AgFeAs in P4/nmm, (001) surface, 12.2 Å film by DFT-LDA (remark: doubtful) -> computed band gap 0.0 eV
(010)-oriented orthorhombic HfPtSi2 surface in Pmn21, 22.8 Å thin film by r2SCAN meta-GGA -> computed band gap 0.0 eV
(11-20)-oriented trigonal TiSi3C4 surface in P3m1, 6.3 Å thin film by HSE06 hybrid DFT -> computed band gap 2.0 eV
(100)-oriented orthorhombic CsCNO surface in Pnma, 11.7 Å thin film by SCAN -> computed band gap 5.0 eV
tetragonal ScSnSe2I in I-4m2 by HSE06 hybrid DFT -> computed band gap 1.1 eV
ScGaO3 in R-3, (11-20) surface, 5.2 Å film by DFT-LDA -> computed band gap 2.7 eV
(11-20)-oriented trigonal PdTeSe surface in P3m1, 9.9 Å thin film by DFT (PBE) -> computed band gap 0.0 eV
(110)-oriented tetragonal TiWRu2 surface in P4/mmm, 10.4 Å thin film by DFT (PBEsol) -> computed band gap 0.0 eV
trigonal SnSSe in P3m1, 2D sheet, 2L by PBE0@PBE -> computed band gap 2.1 eV [experimental value: SnSSe (alloy, P-3m1): band gap = 1.59 eV (nanostructure, diffuse reflectance)]
(001)-oriented monoclinic InGaS3 surface in C2/m, 14.0 Å thin film by HSE06 hybrid DFT -> computed band gap 0.8 eV [experimental value: bulk InGaS3 (P61): band gap = 2.73 eV (imaging spectroscopic ellipsometry)]
iron (Fe), slab cut parallel to the (001) plane, roughly 7 Å in thickness, outermost Fe sites occupied by Ti by WC -> computed band gap 0.0 eV
tetragonal CdTeMoO6 in P-421m, 2D sheet, 1-layer by r²SCAN+D3(BJ)-ATM -> computed band gap 3.6 eV [experimental value: bulk CdTeMoO6 (tetragonal, P-421m): band gap = 3.59 eV]